Computed values

When hcp Fe (P63/mmc) is calculated with DFT-PBEsol, the volume is 9.8 Å³/atom. Measurements on Fe (Im-3m) find a volume of 11.77 Å³/atom (300 K, diffraction).
When TiS2 (No. 194) is calculated with rVV10, the volume is 19.7 Å³/atom. In the lab, TiS2 (C2/m) shows a volume of 39.12 Å³/atom (diffraction).
We ran DFT-PBEsol on Sn2S3Se (No. 44) (+1.5% biaxial strain in the (001) plane) and found that its total energy per atom referenced to zero strain is 1.924 meV/atom and its average of the two in-plane principal stresses (tension taken as positive) is 0.957 GPa.
When PbSi3C2Ge2 (Cm) is calculated with DFT-PBEsol, the volume is 17.9 Å³/atom.
When Hf9Cr4P (No. 194) is calculated with DFT-PBE, the magnetization M is 0.00 Bohr magnetons per atom.
When PbSb2O6-type SrSb2O6 (-2% uniaxial strain along [0001]) is calculated with PBE+D3(BJ), the effective mass of electrons is 0.40 mₑ.
We ran r2SCAN+D3(BJ) on CuSe (P4/nmm) and found that its E_form is -0.11 eV per atom. In experiments on CuSe (P63/mmc), the formation enthalpy is -39.6 kJ/mol (at 298 K, by calorimetry).
When TaAs (No. 109) (+3% biaxial strain in the (110) plane) is calculated with DFT-r2SCAN, the volume is 18.2 Å³/atom.
When HfVN2 (No. 187) is calculated with TPSS (remark: doubtful: it includes the strain energy of another functional's geometry), the E_form is -1.31 eV per atom.
When L12 PtFe3 is calculated with DFT-PBEsol, the volume is 12.3 Å³/atom. In the lab, it shows a volume of 12.97 Å³/atom (diffraction).
When NaEuCd2 (No. 123) is calculated with DFT-PBEsol, the computed bandgap energy is 0.00 eV.
We ran DFT-PBEsol on Al8NAs4Sb3 (No. 156) and found that its a-axis lattice constant is 4.035 Å, its lattice parameter c is 26.65 Å, its mass per unit volume is 3.954 g/cm^3 and its mean NN distance is 2.411 Å.
When TiMoRu3Ir3 (No. 99) is calculated with BLYP, the density of states within about 0.2 eV of the Fermi energy is 0.849 states/eV per atom.
We ran DFT-r2SCAN on AlNi (No. 166) (+1.5% biaxial strain in the (0001) plane) and found that its computed bandgap energy is 0.00 eV. Measurements on unstrained AlNi (CsCl structure, Pm-3m) find a band gap of 0 eV (metallic, no gap).
We ran MACE-MPA-0 (machine-learned potential) on CdCuGa4O8 (No. 216) and found that its Voigt–Reuss–Hill shear modulus is 49.79 GPa, its Hill Young's modulus EH is 134.2 GPa, its elastic constant C11 is 185.9 GPa, its elastic constant C12 is 126.8 GPa, its elastic constant C44 is 70.61 GPa and its νH is 0.347.
When In6P2As3Sb (No. 156) (+3% biaxial strain in the (0001) plane, other dimensions held) is calculated with DFT-PBEsol, the density of states within about 0.4 eV of the Fermi energy is 0.491 states/eV per atom, the total energy per atom referenced to zero strain is 18.95 meV/atom and the average of the two in-plane principal stresses (tension taken as positive) is 4.075 GPa.